Calculated properties

- Cu$_4$PdHf (space group F$\bar{4}$3m): HSE06 hybrid DFT volume 13.6 A^3/atom
- Nb$_2$AsP (space group Pc): r2SCAN meta-GGA volume 16.7 A^3/atom
- Cs2HfBr5I (space group I4mm), -1% uniaxial strain along [110]: PET-OMat-S (machine-learned potential) volume 41.0 A^3/atom
- K2H2TeS (space group Cm): HISS volume 25.6 A^3/atom
- Sr$_7$BaSi$_{16}$ (space group Pm): DFT (PBEsol) volume 25.0 A^3/atom
- AlGaBa$_2$ (space group R3m), +1.5% biaxial strain in the (0001) plane: r2SCAN meta-GGA volume 41.7 A^3/atom
- V$_2$HfSrO$_8$ (space group C2/m), +0.75% uniaxial strain along [001]: vdW-DF2 volume 16.3 A^3/atom
- BaSrNb2O6 (space group Fm-3m), at 10 GPa: PET-OMat-S (machine-learned potential) volume 13.3 A^3/atom
- Pt2Ni2CuRu3 (space group Fmmm): r2SCAN meta-GGA volume 13.1 A^3/atom
- NbRbCs$_2$Se$_3$Te (space group Cm): HSE06 hybrid DFT volume 42.0 A^3/atom
- Cs$_4$H$_4$Se$_3$S (space group Cm): r2SCAN meta-GGA volume 33.6 A^3/atom
- Sn$_4$SSe$_2$Te (space group Pmm2): PET-OMat-S (machine-learned potential) volume 28.9 A^3/atom
- Al$_3$NbTi$_2$ (space group Cmmm): r2SCAN+SOC volume 16.2 A^3/atom
- TaLiO$_3$ (space group P$\bar{1}$): r2SCAN meta-GGA volume 12.3 A^3/atom; vs observed: TaLiO3 (R3c): volume = 10.56 Å³/atom (diffraction)
- ZrPS (space group P4/nmm): MACE-MPA-0 (machine-learned potential) volume 16.6 A^3/atom
- BaGa (space group R-3m), -3% uniaxial strain along [11-20]: PET-OMat-S (machine-learned potential) volume 39.4 A^3/atom
- CdFrI$_3$ (space group Pm$\bar{3}$m): DFT (PBEsol) volume 41.2 A^3/atom
- Sc$_2$O$_2$ClBr (space group Pmm2): rVV10 volume 19.6 A^3/atom
- Rb2MgC2O6 (space group R-3m): vdW-DF3-opt2 volume 13.0 A^3/atom
- Bi3SbS4Te2 (space group Pm): r2SCAN+D3(BJ) volume 28.4 A^3/atom
- SnPtTe$_3$S (space group P3m1), -0.5% uniaxial strain along [11-20]: r2SCAN+D3(BJ) volume 26.2 A^3/atom
- ZnMgO$_2$ (space group P$\bar{4}$m2), -1% biaxial strain in the (001) plane: rigid-ion Morse (force field) volume 11.8 A^3/atom
- ZrLa$_2$BaO$_6$ (space group R3): r2SCAN meta-GGA volume 17.0 A^3/atom
- Pt$_2$PdTe$_6$ (space group R$\bar{3}$): DFT (PBEsol) volume 24.1 A^3/atom